epsilon-FeSi [P213], under 8 GPa pressure; PBEsol (remark: without LO-TO splitting); highest phonon wavenumber at q = 0 (without LO–TO splitting): 504 cm-1; vs observed: FeSi (cubic B20, P213) at ambient pressure: highest zone-centre phonon 436 cm⁻¹ (Raman scattering)